DFT results

DFT (r2SCAN) run on ZnSbAs [P41212] finished: volume = 27 Å³ per atom
r2SCAN+rVV10 run on Sr2LaO3 [P-3m1] finished: volume = 17 Å³ per atom
DFT (r2SCAN) run on Na2PtH4 [I4/mmm] finished: volume = 13 Å³ per atom [lab value: volume 13.49 Å³/atom (diffraction)]
r2SCAN+rVV10 run on SbI2 [Fd-3m] finished: volume = 49 Å³ per atom
DFT (r2SCAN) run on Lu2Sn4O7 [P21] finished: volume = 17 Å³ per atom
hybrid DFT (HSE06) run on Sb4B2O9 [P21] finished: volume = 24 Å³ per atom
DFT (r2SCAN) run on TiSn3O8 [Immm] finished: volume = 12 Å³ per atom
DFT-PBEsol run on Pr8YGa [P4/mmm] finished: volume = 32 Å³ per atom
DFT (r2SCAN) run on Pd17Ga5Th10O18 [I4/mmm] finished: volume = 15 Å³ per atom
DFT (r2SCAN) run on ZnAl2GeN4 [I-4] finished: volume = 11 Å³ per atom
DFT (r2SCAN) run on Li6BeO4 [Pmmn] finished: volume = 8 Å³ per atom
r2SCAN+U run on CuPd3O4 [P2/m] finished: volume = 12 Å³ per atom
SCAN run on LaIr2B2 [Fddd] finished: volume = 15 Å³ per atom
DFT (r2SCAN) run on TmBN2 [R-3m] finished: volume = 13 Å³ per atom
hybrid DFT (HSE06) run on GeNb2O6 [Pbcn] finished: volume = 13 Å³ per atom
DFT (r2SCAN) run on K4MgBi2 [R-3m] finished: volume = 48 Å³ per atom
DFT (r2SCAN) run on CoNiBe2 [Pmc21] finished: volume = 9 Å³ per atom
hybrid DFT (HSE06) run on Al2Si2O7 [Fdd2] finished: volume = 10 Å³ per atom
r2SCAN+rVV10 run on cubic CdSe [F-43m] finished: volume = 28 Å³ per atom [lab value: CdSe (P63mc): volume 28.05 Å³/atom (diffraction)]
r2SCAN+rVV10 run on GeAsH [P3m1] finished: volume = 20 Å³ per atom
r2SCAN+U run on KLa2CuO4 [P-3m1] finished: volume = 18 Å³ per atom
r2SCAN+rVV10 run on BSF [P63mc] finished: volume = 14 Å³ per atom
DFT (r2SCAN) run on OsO2 [P42/mnm] finished: volume = 11 Å³ per atom [lab value: volume 10.75 Å³/atom (diffraction)]
hybrid DFT (HSE06) run on Ag2CuAsS4 [I-42m] finished: volume = 21 Å³ per atom
r2SCAN+rVV10 run on Al4Sb3As [P-43m] finished: volume = 27 Å³ per atom
DFT (r2SCAN) run on rhombohedral PbNb2O6 [R3m] finished: volume = 14 Å³ per atom [lab value: volume 13.62 Å³/atom (diffraction)]
DFT (r2SCAN) run on Ga2Ge2S7 [Cmc21] finished: volume = 23 Å³ per atom
DFT (r2SCAN) run on Ti3Mn2Ni5Sb5 [Imm2] finished: volume = 17 Å³ per atom
r2SCAN+U run on CrNbO4 [P2/c] finished: volume = 11 Å³ per atom
r2SCAN+rVV10 run on Sn(PO4)F [Pnma] finished: volume = 13 Å³ per atom
hybrid DFT (HSE06) run on Li2Cu4TaVS8 [P-42m] finished: volume = 23 Å³ per atom
hybrid DFT (HSE06) run on M-type LuTaO4 [C2/c] finished: volume = 12 Å³ per atom [lab value: LuTaO4 (P2/c): volume 11.92 Å³/atom (diffraction)]